Cs2LiCr3F10 (P-1, no. 2) was studied in r²SCAN+U, where its volumetric mass density equals 4.09 g/cm^3.
Within DFT (r2SCAN), ScMgGe (I4/mmm, no. 139) is found to have a compression modulus of 77 GPa.
Within the Bethe-Salpeter equation (on r²SCAN's bands), BaBO2Cl (P21) (gap: HSE06) is found to have a lowest singlet exciton binding energy from the Bethe–Salpeter equation of 1.668 eV, a first bright exciton energy above S_1 of 617 meV, a total oscillator strength density of the lowest-lying bright exciton of 0.25 per nm³, a f_osc (first bright exciton, optimal polarization) of 0.7 per nm³ and a singlet–triplet exchange splitting of the lowest exciton of 154.7 meV.
K2Ti4F13 (I4mm, no. 107) was studied in r²SCAN+U, where its maximum local magnetic moment equals 1.16 μB, its saturation magnetization equals 0.00 T and its min(E_non-FM) − E_FM equals -12.4 meV per magnetic atom.
MgAl2Se4 (P-3m1, no. 164) was studied in HSEsol, where its calculated E_g^dir equals 0.39 eV and its volumetric mass density equals 4.02 g/cm^3.
Within r²SCAN+U, magnesium titanium trioxide (R32, no. 155) is found to have an average volume per atom of 10.2 Å3/atom. Experimentally, MgTiO3 (R-3) has a volume of 10.25 Å³/atom (diffraction).
CsBaBr3 (Cmcm, no. 63) was studied in DFT (r2SCAN), where its average volume per atom equals 43.7 Å3/atom.
Cs2K2AuSb (P-6m2, no. 187) was studied in hybrid DFT (HSE06), where its calculated E_g^dir equals 1.23 eV.
Within DFT (r2SCAN), Cu3Ni4O7 (R3, no. 146) is found to have a maximum local magnetic moment of 1.55 μB and a saturation magnetization of 0.00 T.
Within r²SCAN+U, cubic perovskite strontium chromite is found to have a volumetric mass density of 5.60 g/cm^3 and a DOS(E_F) of 0.57 per eV per atom.
Ba2CuUO6 (I4/mmm, no. 139) was studied in r²SCAN+U, where its average volume per atom equals 14.9 Å3/atom.
Within r²SCAN+rVV10, TlBi2O4Br (P4/mmm, no. 123) is found to have a calculated band gap of 1.68 eV.
CaCdBi2 (I4/mmm, no. 139) was studied in DFT (r2SCAN), where its E_form equals -0.50 eV/atom.
Within hybrid DFT (HSE06), inverse spinel magnesium thioindate (Imma, no. 74) is found to have a calculated E_g^dir of 1.98 eV.
MgZrIrGa (F-43m, no. 216) was studied in DFT (r2SCAN), where its net magnetic moment μ equals 0.00 Bohr magnetons per atom.
Within DFT (r2SCAN), U2NiC3 (P4/nmm, no. 129) is found to have a net magnetic moment μ of 0.61 Bohr magnetons per atom.
NaAcTeF2 (R-3m, no. 166) was studied in hybrid DFT (HSE06), where its E_form equals -2.94 eV/atom.
BaAg2S2 (P-3m1, no. 164) was studied in DFT (r2SCAN), where its volumetric mass density equals 5.75 g/cm^3, its energy relative to competing phases equals 19 meV atom⁻¹ and its E_coh per atom equals 3.79 eV/atom.
Sm2Ru2O7 (Fd-3m, no. 227) was studied in DFT (r2SCAN) (remark: 4f moments left out; the magnetic order is undecided), where its maximum local magnetic moment equals 1.18 μB and its saturation magnetization equals 0.00 T.
Within DFT (r2SCAN), monoclinic Cu2SiS3 (no spin) is found to have a rigidity modulus of 39 GPa and an elastic modulus of 103 GPa.
MoN (Pnma) was studied in DFT-PBEsol, where its E_form equals -0.50 eV/atom. When MoN (phase not stated) is measured, the formation enthalpy is -70 kJ/mol.
Within r²SCAN+rVV10, CsAuSe3 (C2/c) is found to have an average volume per atom of 31.2 Å3/atom. As measured, it has a volume of 31.67 Å³/atom (diffraction).
Within hybrid DFT (HSE06), Rb2Be3(CN2)4 (C2) is found to have a calculated E_g^dir of 5.19 eV.
Within r²SCAN+rVV10, 3R-zirconium(II) chloride is found to have a net magnetic moment μ of 0.00 Bohr magnetons per atom.
Within DFT (r2SCAN), Rb3FeO5 (I4/mcm, no. 140) is found to have a maximum local magnetic moment of 1.28 μB, a saturation magnetization of 0.20 T and a min(E_non-FM) − E_FM of 3 meV per magnetic atom.
K2PbCl6 (Fm-3m) was studied in hybrid DFT (HSE06), where its calculated E_g^dir equals 2.21 eV and its calculated E_gap with SO coupling equals 2.21 eV.
SrSi4As2 (Cmmm, no. 65) was studied in DFT (r2SCAN), where its E_form equals -0.36 eV/atom.
Re2Be3B (P63/mmc) was studied in DFT-PBE, where its average volume per atom equals 9.5 Å3/atom.
Within r²SCAN+rVV10, LuSbO3 (Pnma, no. 62) is found to have an E_form of -2.60 eV/atom.
Within hybrid DFT (HSE06), HfTi2N3Br3 (Pmmn, no. 59) is found to have a calculated E_g^dir of 1.48 eV.
SrCuScTe3 (Cmcm, no. 63) was studied in HSEsol, where its calculated band gap equals 0.83 eV.
CaRe2O6 (Pmc2_1, no. 26) was studied in DFT (r2SCAN), where its E_form equals -2.09 eV/atom.